{"formula": "B₈Cr₃W₃", "sg": "No. 2", "xc": "MACE-MPA-0 (machine-learned potential)", "bulk modulus B_0 [GPa]": 289}
{"formula": "AuCo₂Se₄", "sg": "No. 141", "case": "point defect Te(Se), site fraction 1/16", "xc": "DFT (PBEsol)", "substitution energy E_sub [eV]": 0.30}
{"formula": "SrScPt2In", "sg": "I-4m2", "case": "neutral Pt vacancy, 25-atom cell", "xc": "r²SCAN+SOC", "electronic density of states near the Fermi level (within about 0.4 eV) [states/eV per atom]": 0.621}
{"formula": "MoS₆SnW", "case": "point defect v(S)[0] (next to 1 Sn and 2 W) in a sheet, 27 atoms per supercell", "xc": "hybrid DFT (HSE06)", "ionisation energy [eV]": 5.80}
{"formula": "Ag₃Pt", "sg": "No. 221", "xc": "rMS-RPBEl", "remark": "doubtful", "electronic density of states near the Fermi level (within about 0.4 eV) [states/eV per atom]": 0.310}
{"formula": "CaLaAuSn", "sg": "F-43m", "case": "neutral Au-on-La antisite, 32-atom cell, from the pure elements", "xc": "AM05", "remark": "doubtful: it includes the strain energy of another functional's geometry", "defect formation enthalpy ΔH_f [eV]": 2.01}
{"formula": "BaCu₄Se₃", "sg": "No. 63", "case": "point defect Cl(Se) (6-fold site), site fraction 1/12", "xc": "hybrid DFT (HSE06)", "remark": "doubtful: it includes the strain energy of another functional's geometry", "substitution energy E_sub [eV]": 0.69}
{"formula": "Mo2Se3Te", "sg": "C2/m", "xc": "r²SCAN+D3(BJ)", "effective mass of electrons [m₀]": 0.61}
{"formula": "FeCoPd2AsP", "sg": "I212121", "xc": "DFT (r2SCAN)", "theoretical electronic band gap [eV]": 0.00}
{"formula": "GaInTe₃", "sg": "No. 36", "xc": "HSEsol", "median energy of optical excitations [eV]": 3.838}
{"formula": "NiAu7", "sg": "Fm-3m", "case": "In substituting for Au (next to 10 Au and 2 Ni), 1 in 28", "xc": "DFT (r2SCAN)", "length of lattice vector a [Å]": 8.135, "doped-site bond distance d_avg, averaged over the 12 nearest neighbours [Å]": 2.876, "volume change per atom [%]": 0.673}
{"formula": "α-PbO2-type germanium dioxide", "xc": "DFT (PBEsol)", "cell volume per atom [A^3/atom]": 9.2, "experiment": "GeO2 (P42/mnm): volume = 9.21 Å³/atom (diffraction)"}
{"formula": "GaN₄Sc₃", "sg": "No. 12", "case": "point defect Ge(Ga), site fraction 1/4", "xc": "hybrid DFT (HSE06)", "substitution energy E_sub [eV]": 1.81}
{"formula": "Fe₂SnU₂", "sg": "No. 127", "case": "(100)-oriented surface, 7.2 Å thick layer", "xc": "PBEsol+SOC", "remark": "doubtful", "electron work function [eV]": 3.31}
{"formula": "tristrontium dibismuthide", "sg": "No. 167", "xc": "SCAN+rVV10", "remark": "doubtful: it includes the strain energy of another functional's geometry", "ΔE_f [eV atom⁻¹]": -0.93}
{"formula": "As₂GaIn", "sg": "No. 146", "case": "point defect v(As)[0] (site 1 of 4), 32-atom supercell, elemental reference states", "xc": "DFT (r2SCAN)", "defect formation enthalpy ΔH_f [eV]": 2.86}
{"formula": "Rb2NaHgF6", "sg": "I4/m", "case": "Cs substituting for Rb, 1 in 6", "xc": "DFT (PBEsol)", "length of lattice vector a [Å]": 6.200, "cell length c [Å]": 8.934, "doped-site bond distance d_avg, averaged over the 12 nearest neighbours [Å]": 3.158, "volume change per atom [%]": 1.060}
{"formula": "BaMgPdZn", "sg": "No. 160", "case": "point defect v(Ba)[0], 32 atoms per supercell", "xc": "DFT (PBEsol)", "electronic density of states near the Fermi level (within about 0.4 eV) [states/eV per atom]": 0.525}
{"formula": "strontium orthosilicate", "sg": "No. 70", "case": "(001)-oriented surface, 16.1 Å thick layer", "xc": "HISS", "ionisation energy [eV]": 7.44}
{"formula": "Cs2AgCuBr3Cl3", "sg": "Fmm2", "xc": "SG4", "spectral reflectance at 589 nm [%]": 13.96, "n(589 nm)": 1.452, "extinction coefficient at 589 nm": 0.859, "n(193 nm)": 2.161, "extinction coefficient at 193 nm": 0.577}
{"formula": "IrRuY₄", "sg": "No. 15", "case": "point defect Ta(Y) (12-fold site), site fraction 1/16", "xc": "PET-OMat-S (machine-learned potential)", "substitution energy E_sub [eV]": 1.24}
{"formula": "CrH₆Rb₃", "sg": "No. 225", "case": "point defect v(Rb)[0] (6-fold site), 40 atoms per supercell", "xc": "DFT (PBEsol)", "total spin moment m_s of the cell [μ_B]": 11, "largest local spin magnetic moment μ_spin [μ_B]": 2.101}
{"formula": "I₅In₂Tl₃", "sg": "No. 12", "xc": "r²SCAN+SOC", "remark": "doubtful: it includes the strain energy of another functional's geometry", "ΔE_f [eV atom⁻¹]": -0.72}
{"formula": "RbZn2BO3Cl2", "sg": "R32", "xc": "DFT (PBEsol)", "G_H [GPa]": 14.21, "E_Hill [GPa]": 37.31, "C11 [GPa]": 92.95, "C12 [GPa]": 38.11}